Computed values

formula, symmetry, system, theory, remark, result, experiment
orthorhombic Cr1 Ta11, #65, at 16 GPa, r2SCAN, -, d_max from Cr to its first coordination shell 2.733 angstrom; relative volume change -6.620 %, -
hexagonal Al1 Mg1 Ni2, #194, -, EAM (force field), without LO-TO splitting, highest Γ-point phonon frequency 332 1/cm, -
orthorhombic B2 O4 Pb1, #66, -, PBEsol, -, volume 11 Å3/atom, -
CsCl-type LiBr, -, -, PBEsol, -, energy difference ΔE with respect to the wurtzite phase 245.0 meV/atom, -
triclinic Sc1 Se4 Tl2 Y1, #2, P-1 order, r2SCAN, -, harmonic mean of the directional hole effective masses 0.268 m_0; total-energy difference E − E(ordered P2/m) -2.769 meV/atom, -
hexagonal Sc1 Si2, #191, -, HSE06, -, calculated VBM–CBM gap 0.0 eV, -
orthorhombic Ga1 Mg3 Sn4, #47, -0.5% biaxial strain in the (001) plane, r2SCAN, -, density of states N(E) averaged over approximately EF ± 0.2 eV 0.401 states/eV per atom, -
rhombohedral Al3 Mg2 Rh1, #166, at 20 GPa, r2SCAN+SOC, -, calculated VBM–CBM gap 0.0 eV, -
triclinic Ag1 Cd1 Cu1 Pb1 Se2 Te2, #1, -, r2SCAN, -, crystallographic density Dx 6.283 g/cm^3; ⟨dNN⟩ 2.550 angstrom; lattice parameter a 6.266 angstrom; b-axis length 6.266 angstrom; unit cell dimension c 7.492 angstrom; average of the 4 shortest interatomic distances from the Pb site 2.827 angstrom, -
MgO, Pm-3m, -, HSE06, -, calculated minimum direct band gap 5.354 eV, MgO (Fm-3m): band gap 7.8 eV
monoclinic Al1 In2 N6 Sc3, #6, -, PBEsol, without LO-TO splitting, highest Γ-point phonon frequency 647 1/cm, -
tetragonal As2 Ga3 Sb1, #119, -, HSE06, -, calculated VBM–CBM gap 0.9 eV, -
δ′-Ti2N, -, +2.4% uniaxial strain along [001], GFN1-xTB (tight binding), -, volume 12 Å3/atom, unstrained Ti2N (I41/amd): volume 12.58 Å³/atom (diffraction)
tetragonal Ca1 Mo1 O4, #125, -, PBEsol, -, volume 13 Å3/atom, "Ca1 Mo1 O4 (I41/a): volume 12.99 Å³/atom (298 K, diffraction)"
tetragonal Ag1 Au1 Ga2 La1, #129, -, MACE-MPA-0 (machine-learned potential), -, formation energy per atom -0.5 eV per atom, -
Pb2CdBr6, P-31m, -1% uniaxial strain along [11-20], LDA (VWN), -, calculated minimum direct band gap 2.587 eV, -
cubic Mn4 Mo1 Ti1, #216, -, PBEsol, -, bulk modulus K 270 GPa, -
Mg2TiAl, P4/mmm, -, MACE-MPA-0 (machine-learned potential), -, G_Hill 45.97 GPa; VRH Young's modulus 111.7 GPa; elastic stiffness constant C11 93.87 GPa; elastic stiffness constant C12 57.59 GPa; elastic stiffness constant C13 42.92 GPa; elastic stiffness constant C33 112.3 GPa, -
monoclinic N1 Sb1 Se1, #14, -1% biaxial strain in the (001) plane, r2SCAN+D3(BJ), -, calculated minimum direct band gap 1.269 eV, -
tetragonal Ag1 In4 Y5, #123, -, AM05, doubtful: it includes the strain energy of another functional's geometry, formation energy per atom -0.5 eV per atom, -
Ag3HfF7, R3m, -, PET-MAD-S 1.6 (machine-learned potential), -, bulk modulus K 59 GPa, -
tetragonal Cs3 Rb1 Se2, #115, -, HSE06, -, volume 49 Å3/atom, -
orthorhombic Cs3 F1 H2, #71, -, HSE06, -, onset energy of strong light absorption (abs. coeff. 10/μm) 4.327 eV; power reflection coefficient at 589 nm 5.959 %; real part of the complex refractive index at 589 nm 1.646; imaginary refractive index (589 nm) 0.000; real part of the complex refractive index at 193 nm 1.635; imaginary refractive index (193 nm) 0.476, -
orthorhombic C5H5BrClN, #29, at 2 GPa, PET-OMat-S+D3(BJ) (machine-learned potential), doubtful: it relaxed to a cell whose proportions differ from the given one's by over 8%, volume 11 Å3/atom, "C5H5BrClN (Pca21) at ambient pressure: volume 12.89 Å³/atom (297 K, diffraction)"